DFT results

Ni$_2$ZrGe$_2$ (nickel zirconium germanide) in P4/nmm, (100) surface plane, film thickness 7.6 Å | DFT (PBEsol) | surface energy: 1.74 J/m²
MgBrAt in C2/m | HSE06+D3 | computed smallest direct gap: 3.575 eV
CoPd$_3$Ni$_4$ intermetallic in I4/mmm, (100) surface plane, film thickness 9.2 Å | DFT (r2SCAN) | work function: 4.80 eV
ordered Ge$_{1.5}$Si$_{3.5}$C in P3m1 | DFT (r2SCAN) | density of states within about 0.4 eV of the Fermi level: 0.090 states/eV per atom
Pt$_3$TiNi$_2$Al$_9$ intermetallic in R3 | DFT (PBEsol) | energy of formation: -0.64 eV per atom
Ti$_2$W intermetallic in I4/mmm, neutral interstitial B ($\mathrm{B_{i}}$), simulation box of 27 atoms | hybrid DFT (HSE06) | density of states within about 0.4 eV of the Fermi level: 0.883 states/eV per atom
HgZnSSe in Cm, Cl substituting for S (next to 1 Hg and 3 Zn), 1 in 9 | DFT (r2SCAN) | computed gap between filled and empty levels: 0.000 eV
post-perovskite magnesium metagermanate, Y on the Mg site (YMg), on 1 of 6 sublattice sites | r2SCAN+rVV10 | computed widest gap near the Fermi level: 3.066 eV | computed gap between filled and empty levels: 0.000 eV [expt.: undoped MgGeO3 (Pbca): optical gap = 5.68 eV (polycrystal, 295 K, diffuse reflectance)]
Ru$_2$Co$_3$Ni intermetallic in P3m1, (11$\bar{2}$0) surface plane, film thickness 7.8 Å | DFT (r2SCAN) (remark: doubtful: it includes the strain energy of another functional's geometry) | surface energy: 2.57 J/m²
Rh2Pt in I4/mmm, (100) surface, 9.5 Å film | DFT (r2SCAN) (remark: doubtful) | density of states within about 0.2 eV of the Fermi level: 1.672 states/eV per atom
FeBiO$_4$ (iron bismuth oxide) in Cmmm, neutral Bi-on-Fe antisite defect (BiFe), 24-atom supercell, referenced to the pure elements | hybrid DFT (HSE06) (remark: doubtful: it includes the strain energy of another functional's geometry) | defect formation energy: 2.67 eV
Ba2Mg2Sb3 in P-1, neutral H interstitial, 28-atom cell | hybrid DFT (HSE06) | computed widest gap near the Fermi level: 0.356 eV | computed gap between filled and empty levels: 0.356 eV | net spin moment of the cell: 1 μB | largest spin moment on one atom: 0.170 μB
LaCu$_2$ intermetallic in I4$_1$/amd | DFT (r2SCAN) | energy of formation: -0.19 eV per atom
lead(IV) oxide in I4/m, (100) surface plane, film thickness 11.2 Å | hybrid DFT (HSE06) | computed smallest direct gap: 0.982 eV
Hf2TiS2Se4 in P-3m1, neutral Ti vacancy, 36-atom cell, from the pure elements | PET-OMat-S (machine-learned potential) (remark: doubtful: it includes the strain energy of another functional's geometry) | defect formation energy: 7.04 eV
Tl$_2$SnO$_3$ (thallium tin oxide) in Pnma, neutral interstitial Li ($\mathrm{Li_{i}}$), simulation box of 48 atoms | DFT (r2SCAN) | largest shift of a host atom: 0.990 Å
In5Ga3NAs7 in R3 | hybrid DFT (HSE06) | computed band gap: 0.00 eV
Nb2TiMoC4 in I-4m2, (100) surface, 4.4 Å film | hybrid DFT (HSE06) (remark: doubtful) | work function: 3.34 eV
CaNi$_4$Sb$_2$ (calcium nickel antimonide) in P4$_2$/mnm | MACE-MPA-0 (machine-learned potential) (remark: without LO-TO splitting) | top optical phonon: 224 cm⁻¹
rock-salt HgTe in Fm-3m | DFT (PBEsol) | bulk modulus: 60 GPa [expt.: HgTe (F-43m): bulk modulus = 43.7 GPa (single crystal, 290 K, from measured single-crystal stiffnesses)]
Pd$_3$CuGa$_2$ intermetallic in P4/mmm, Pt on the Cu site (PtCu), on 1 of 4 sublattice sites | hybrid DFT (HSE06) | substitution energy: 0.11 eV
LaScTa2O8 in P2 | hybrid DFT (HSE06) | energy of formation: -3.34 eV per atom
ZnAlNO in Pca2$_1$, As on the N site (AsN), on 1 of 8 sublattice sites | hybrid DFT (HSE06) | lattice constant a: 5.583 Å | lattice constant b: 6.384 Å | lattice constant c: 5.218 Å | mean distance from the doped site to its 4 nearest neighbours: 2.294 Å | change in volume per atom: 5.211 %
NbCo$_2$Sn intermetallic in Pmma, neutral Sn vacancy (VSn) (14-fold site), simulation box of 32 atoms | DFT (r2SCAN) | density of states within about 0.4 eV of the Fermi level: 0.280 states/eV per atom | spin polarisation near the Fermi level: 76.63 % | net spin moment of the cell: 19.97 μB | largest spin moment on one atom: 1.396 μB
TiMoAl$_2$ intermetallic in Imm2 | r2SCAN+D3(BJ)-ATM | computed band gap: 0.00 eV
Cs$_2$GeBr$_3$Cl$_2$I in Cm | hybrid DFT (HSE06) | hole mass (harmonic mean over directions): 1.075 m_e | energy of mixing from Cs2GeCl5I and Cs2GeBr5I in the I4mm structure: 1.503 meV/atom
In2Ga2P3As in Cm, (010) surface, 6.0 Å film | HISS | electron affinity: 4.17 eV
Zr2Ge in I4/mmm, (100) surface, 5.8 Å film | hybrid DFT (HSE06) (remark: doubtful: it includes the strain energy of another functional's geometry) | surface energy: 1.90 J/m²
sillimanite (Al2SiO5) in Pnma, Fe substituting for Al (6-fold site), 1 in 8 | DFT (PBEsol) | net spin moment of the cell: 5 μB | largest spin moment on one atom: 3.929 μB
Nb$_4$Cr$_4$Sn intermetallic in Imm2 | DFT (LDA) | computed band gap: 0.00 eV
LiSnAs (lithium tin arsenide) in R$\bar{3}$m, (10$\bar{1}$1) surface plane, film thickness 10.8 Å | DFT (r2SCAN) (remark: doubtful: it includes the strain energy of another functional's geometry) | surface energy: 0.33 J/m²
Sr2Ga2Al in C2/m, (010) surface, 4.6 Å film | WC (remark: doubtful: it includes the strain energy of another functional's geometry) | surface energy: 0.84 J/m²